DFT results

GaAlAs2 (Pmn21); r2SCAN; formation energy per atom -0.5 eV per atom
PbSnTe2 (P4/mmm); LAK (remark: doubtful: it includes the strain energy of another functional's geometry); formation energy per atom -0.3 eV per atom
Ti$_2$NbN$_3$ (I4/mmm); PET-OMat-S (machine-learned potential); Hill shear modulus 134.2 GPa; VRH-averaged elastic modulus E 345.9 GPa; second-order elastic constant C$_{11}$ 446.0 GPa; second-order elastic constant C$_{12}$ 227.9 GPa; second-order elastic constant C$_{13}$ 139.8 GPa; second-order elastic constant C$_{33}$ 549.8 GPa
YB$_6$ (Pm$\bar{3}$m), neutral interstitial C atom, supercell of 28 atoms; LAK; D(E) averaged from about 0.4 eV below to about 0.4 eV above E$_F$ 0.093 states/eV per atom
RbWN$_2$F (P4/mmm); LDA; second-order elastic constant C$_{33}$ 264.6 GPa; second-order elastic constant C$_{44}$ 87.22 GPa; Poisson's ratio from the Hill-averaged bulk and shear moduli 0.249
In4P3Sb (Amm2), neutral In vacancy (next to 3 P and 1 Sb), 32-atom cell, from the pure elements; PBEsol+D3 (remark: doubtful: it includes the strain energy of another functional's geometry); E$_{form}$ 1.8 eV
(100)-oriented Sr$_2$MgB$_2$S$_6$ surface (C2/m), film thickness 14.5 Å; PET-OMAD-S+D3(BJ) (machine-learned potential); surface energy per unit area 0.8 J/m^2
MoRu (P$\bar{6}$m2); PBE; D(E) averaged from about 0.2 eV below to about 0.2 eV above E$_F$ 0.925 states/eV per atom; avg. Fermi velocity v$_F$ 4.935 10⁵ m/s
Mg$_3$NH$_3$ (Pm$\bar{3}$m), neutral Mg vacancy, supercell of 56 atoms; PBE (remark: doubtful: the moment doesn't fit the electron count, so bands are partly filled on this k-mesh); net μ$_{spin}$ per cell 1.429 μB; maximum site-projected spin moment 0.277 μB
ZnGa$_2$O$_4$ (I4$_1$/amd), In atom occupying a Zn lattice site, substitution level 1/4; PBEsol; substitution energy E$_{sub}$ 1.5 eV
mattagamite (CoTe$_2$), (010)-oriented surface, film thickness 15.7 Å; PBE (remark: doubtful); magnetic moment per atom 0.0 μ_B/atom
CoPd3N (P4/mmm); PET-OMat-S (machine-learned potential); V/N 13 A^3/atom
GeBi$_2$Te$_4$ (R$\bar{3}$m), two-dimensional (2D) nanosheet, 2 layers thick; r2SCAN+rVV10; ionization energy 5.0 eV
(11$\bar{2}$0)-oriented HfZr$_2$S$_6$ surface (P$\bar{3}$m1), film thickness 4.7 Å; PBE; electron affinity χ 4.8 eV
FeCl2 (R-3m); PBE; magnetic moment per atom 1.3 μ_B/atom; vs experiment: saturation moment per atom 1.467 μB (single crystal, in a saturating field, 4.2 K, saturation magnetisation above the metamagnetic transition)
ordered Sn$_{0.5}$Ge$_{0.5}$Se (P2$_1$/m); rev-vdW-DF2; lattice parameter a 4.422 angstrom; lattice constant b 4.050 angstrom; length of lattice vector c 11.42 angstrom; D$_{calc}$ 5.670 g/cm^3; mean nearest-neighbour distance 2.652 angstrom; β (conventional cell) 90.73 °
Li$_2$TeO$_3$ (C2/c), two-dimensional (2D) nanosheet, 1 layer thick; PBE+D3(BJ); ionization energy 5.4 eV
In$_5$Ga$_2$AlSb$_8$ (Amm2); PET-OMat-S (machine-learned potential); Hill shear modulus 20.47 GPa; VRH-averaged elastic modulus E 52.22 GPa; Poisson's ratio from the Hill-averaged bulk and shear moduli 0.276; empirically estimated Vickers hardness 3.091 GPa
zinc-blende GaSb (F-43m); PBE; V/N 30 A^3/atom
PdNb$_2$Se$_6$, two-dimensional (2D) nanosheet; PW91 (remark: doubtful: it includes the strain energy of another functional's geometry); formation energy per atom -0.7 eV per atom
ordered Mg$_{0.5}$Zn$_{0.5}$O (P3m1); HSE06@PBE; computed largest gap near E$_F$ 3.228 eV; computed electronic gap between occupied and empty levels 3.228 eV; vs experiment: Mg0.5Zn0.5O (alloy, P63mc): band gap 4.5 eV (film)
Pd2Sb2TeSe (P21); r2SCAN; D$_{calc}$ 7.992 g/cm^3; mean nearest-neighbour distance 2.676 angstrom; lattice parameter a 6.503 angstrom; lattice constant b 6.511 angstrom; length of lattice vector c 6.507 angstrom; β (conventional cell) 90.03 °
(11$\bar{2}$0)-oriented NaBeAs surface (P6$_3$/mmc), film thickness 3.8 Å; HSEsol; ionization energy 4.7 eV
Nb3Al5 (Pmmm), neutral Al vacancy (site 1 of 4), 32-atom cell; PBEsol; D(E) averaged from about 0.4 eV below to about 0.4 eV above E$_F$ 0.523 states/eV per atom